[r²SCAN] B2NP in I-42d, pressurized to 1.5 GPa (remark: without LO-TO splitting): highest phonon wavenumber at q = 0 (without LO–TO splitting) = 936 cm^-1
[MACE-MPA-0 (machine-learned potential)] Zr6MnFe2Rh3 in Cmmm: formation energy per atom = -0.5 eV per atom
[PBEsol] La3In2Si in P-3m1: elastic stiffness coefficient c33 = 103.9 GPa, elastic stiffness coefficient c44 = 21.48 GPa, polarization-averaged intraband plasma energy = 2.939 eV, intraband plasma frequency ω_p (E ∥ ab) = 2.800 eV, Drude plasma energy ħω_p along the c axis = 3.200 eV, orientation-averaged ρλ product = 27.87 10⁻¹⁶ Ω m²
[r²SCAN] MgGeP2 in I-42d, +1.6% uniaxial strain along [001]: a-axis length = 5.733 Å, unit-cell edge length c = 10.79 Å, ρ = 2.977 g/cm³, average nearest-neighbor distance = 2.388 Å, min. Mg–1NN distance = 2.539 Å, maximum first-shell bond length around magnesium = 2.539 Å; vs experimental value: unstrained MgGeP2 (sphalerite, F-43m): density 2.92 g/cm³ (298 K, X-ray)
[r²SCAN] Sr3Al2As3P in C2, [100] axis strained uniaxially by +1.2%: computed electronic band gap = 1.6 eV
[PBEsol+D3] wurtzite ZnS in P63mc, -1% biaxial strain in the (10-10) plane: E(ε) − E(0) = 1.967 meV/atom, half-trace of the in-plane stress tensor (compression negative) = -1.549 GPa
[PBEsol] RuAgZn2 in P4/mmm: θ_D from the mean sound velocity = 362.6 K
[PBEsol] Ca3MgO4 in Cmmm, [001] axis strained uniaxially by +0.8%: low-frequency dielectric constant = 19; vs experimental value: Ca3MgO4 (alloy, Fm-3m): static permittivity 10 (film, 15 nm, capacitance-voltage)
[r²SCAN] HfZrZnGa in F222: electronic density of states near the Fermi level (within about 0.4 eV) = 0.615 states/eV per atom
[WC] ZnAl2Se3Te in P1 (remark: doubtful: it includes the strain energy of another functional's geometry): formation energy per atom = -0.7 eV per atom
[rev-vdW-DF2] AgAlTe2 in Pmn21 (remark: without LO-TO splitting): highest phonon wavenumber at q = 0 (without LO–TO splitting) = 339 cm^-1
[BEEF-vdW] ordered K0.25Rb0.75TlS in P3m1: harmonic average of the effective mass of holes over crystal directions = 1.498 m₀, mixing energy relative to RbTlS and KTlS in the P3m1 structure = 0.585 meV/atom
[BEEF-vdW] LaPd2PtAuAg in Cm: average volume per atom = 20 Å³ per atom
[PBEsol] half-Heusler LiZnAs in F-43m (remark: without LO-TO splitting): highest phonon wavenumber at q = 0 (without LO–TO splitting) = 332 cm^-1
[r²SCAN] HfWGa4 in F-43m (remark: doubtful): ρ = 11.39 g/cm³
[HSE06] MgPdInSn in P3m1 (remark: without LO-TO splitting): highest phonon wavenumber at q = 0 (without LO–TO splitting) = 226 cm^-1